Simulation summary

When Al6Ni3Co2Ir [Fmmm] is calculated with revTPSS, the electronic density of states near the Fermi level (within about 0.4 eV) is 0.435 states/eV per atom, the spin polarization ratio near the Fermi energy is -9.09 % and the largest local spin magnetic moment μ_spin is 0.753 μB.

We ran PBE+D3(BJ) on an isolated sheet of Ga2In4Se5S [Cm] (2 monolayers) and found that its energy of cleavage is 0.3 J m-2.

We ran PBE on Nb2CN (11-20) [P3m1] (9.8 Å thick) (remark: doubtful: it includes the strain energy of another functional's geometry) and found that its surface energy per unit area is 1.5 J m-2.

When Si7C [P-43m] is calculated with r²SCAN, the electronic density of states near the Fermi level (within about 0.4 eV) is 0.054 states/eV per atom, the largest normal-mode wavenumber at the simulation cell's Brillouin-zone center is 590.0 cm^-1 and the mixing energy relative to C and Si in the Fd-3m structure is 172.0 meV per atom.

When Bi6Sb2AsPO8Cl2 [P1] is calculated with PBE, the mean separation ⟨d⟩ between arsenic and its 4 closest neighbors is 2.952 Å.

When neutral H(i) in Cd2MgSTe2 [I-4m2] (30-atom supercell, referenced to the pure elements) is calculated with SevenNet-l3i5 (machine-learned potential), the formation enthalpy is 0.5 eV.

When MnCo2Ti (1 1 0) [Fm-3m] (8.0 Å thick) is calculated with RPBE (remark: doubtful: it includes the strain energy of another functional's geometry), the surface energy per unit area is 1.9 J m-2.

When Al(Si) (site 2 of 2) in 4H-silicon carbide (1/16 substitution) is calculated with PBE, the substitution energy E_sub is 1.6 eV.

When the (010) surface of MgZnO2 [Cm] (6.5 Å film) is calculated with LDA, the calculated VBM–CBM gap is 2.3 eV. When Mg0.5Zn0.5O (alloy) is measured, the band gap is 4.5 eV (film, metastable solid solution).

When neutral P(Al) (4-fold site) in Al2NP [P3m1] (calculated in a cell of 36 atoms) is calculated with PBE, the calculated HOMO-LUMO gap is 0.000 eV.

When an isolated sheet of SnZnI5Br is calculated with rSCAN (remark: doubtful), the ionization potential is 6.4 eV.

We ran LDA on ordered Mg0.5Hg0.5S [P-4m2] and found that its CBM effective mass is 0.13 m_0.

When neutral V(Ge) in GeSi2C2Sn [P3m1] (calculated in a cell of 24 atoms) is calculated with r²SCAN, the electronic density of states near the Fermi level (within about 0.4 eV) is 0.178 states/eV per atom.

When the (10-10) surface of AuFeTe2 [P-3m1] (10.7 Å film) is calculated with PBEsol (remark: doubtful), the workfunction is 4.8 eV.

We ran PBEsol on tantalum nitride (10-10) [P-62m] (12.0 Å thick) and found that its average nearest-neighbor distance is 2.075 Å, its slab thickness d between the centres of the outermost atoms is 10.12 Å and its closest atom–atom distance is 2.038 Å.

When chromium silicon telluride [R-3] is calculated with MACE-MPA-0+D3(BJ) (machine-learned potential), the volume is 27 Å³ per atom.

When Ga2In2Te3Se [Fmm2] is calculated with PET-OMAD-S (machine-learned potential), the formation enthalpy is -0.3 eV atom⁻¹.

We ran MACE-MPA-0 (machine-learned potential) on ZnHg3Se2Te2 (0 1 0) [Cm] (4.4 Å thick) and found that its surface energy per unit area is 0.1 J m-2.

We ran PW91 on Si substituting for P in AlBP2 [P-4m2] (1 in 16) and found that its substitution energy E_sub is 1.6 eV.

When Zr3CN2 (0 0 1) [Immm] (14.6 Å thick) is calculated with PBE, the electronic density of states near the Fermi level (within about 0.2 eV) is 0.329 states/eV per atom.

We ran PBEsol on neutral V(Zn) (site 4 of 5) in Zn5MgS3Se3 [P3m1] (calculated in a cell of 36 atoms) (remark: doubtful: the moment doesn't fit the electron count, so bands are partly filled on this k-mesh) and found that its calculated maximum gap around the Fermi energy is 1.305 eV and its calculated HOMO-LUMO gap is 0.000 eV.

When β-PtI2 [P21/c] is calculated with MACE-MPA-0+D3(BJ) (machine-learned potential), the formation enthalpy is -0.4 eV atom⁻¹. Measurements on PtI2 (phase not stated) find a formation enthalpy of -16.7 kJ/mol (298 K).

We ran HSE06+D3(BJ) on CuPt-ordered Ga0.5Al0.5As and found that its calculated maximum gap around the Fermi energy is 1.829 eV and its calculated HOMO-LUMO gap is 1.829 eV.

When WRbN2F [P4/mmm] is calculated with r²SCAN, the formation enthalpy is -0.9 eV atom⁻¹.

When CsCl-type AuMg (1 1 0) (16.1 Å thick) is calculated with PBEsol, the surface energy per unit area is 1.0 J m-2.

When TiZrGe2Si2 [C2] is calculated with PET-OMAD-S (machine-learned potential), the K0 is 120 GPa.

When α-tin (1 1 1) [Fd-3m] (film thickness: 7.5 Å, termination: H) is calculated with revPBE+D3(BJ), the CBM depth below vacuum is 4.2 eV.

When CrKSb2S7 [C2] is calculated with PBEsol0, the calculated VBM–CBM gap is 2.6 eV.

We ran r²SCAN on RuWO5 [Pmma] and found that its electronic density of states near the Fermi level (within about 0.4 eV) is 0.184 states/eV per atom.

When neutral V(Li) in rock-salt lithium bromide (calculated in a cell of 54 atoms) is calculated with r2SCAN+D3(BJ), the calculated maximum gap around the Fermi energy is 5.932 eV and the calculated HOMO-LUMO gap is 0.000 eV. In experiments on undoped LiBr (NaCl structure, Fm-3m), the band gap is 7.6 eV.

We ran LDA on neutral Li(i) in MgI2O6 [P3] (calculated in a cell of 27 atoms) and found that its calculated maximum gap around the Fermi energy is 3.034 eV and its calculated HOMO-LUMO gap is 0.000 eV.

When chalcopyrite CuInS2 [I-42d] is calculated with r²SCAN (remark: doubtful: it includes the strain energy of another functional's geometry), the formation enthalpy is -0.6 eV atom⁻¹. In experiments on it, the formation enthalpy is -222 kJ/mol (give or take 0.034, from 902 to 1,110 K, by Knudsen-cell mass spectrometry).